First-principles data

AlGaIn₂As₃P [Cm], biaxial ε∥ = +2.4%, (001) plane | PBE0@PBE | computed band-gap energy: 1.62 eV
rock-salt GaP | r²SCAN | DOS near E$_F$ (about ±0.2 eV): 0.525 states/eV per atom | mean magnitude of the group velocity on the Fermi surface: 8.048 10⁵ m/s
Pt | SevenNet-0 (machine-learned potential) | B$_0$: 251 GPa; vs experimental value: bulk modulus = 278 GPa
orthorhombic WTaC$_2$ [Pmm2], +2% biaxial (001) strain at constant perpendicular cell length | rSCAN | DOS near E$_F$ (about ±0.2 eV): 0.628 states/eV per atom | mean magnitude of the group velocity on the Fermi surface: 3.637 10⁵ m/s
rhombohedral Ge$_3$Si [R$\bar{3}$m], (0001)-plane biaxial strain: +1% | GFN1-xTB (tight binding) | computed band-gap energy: 0.22 eV
GeSnO3 [Pm-3m], on the lattice of GeTiO3 | PBE0 | computed band-gap energy: 4.05 eV
orthorhombic Ga$_6$NP$_5$ [C222], +2.4% biaxial (001) strain at constant perpendicular cell length | HSE06@PBE | computed band-gap energy: 1.26 eV
hexagonal GaTe [P6$_3$mc] | PET-OMAD-S (machine-learned potential) (remark: doubtful: it includes the strain energy of another functional's geometry) | formation enthalpy: -0.31 eV/atom; vs experimental value: GaTe (C2/m): formation enthalpy = -78 kJ/mol (298 K, calorimetry)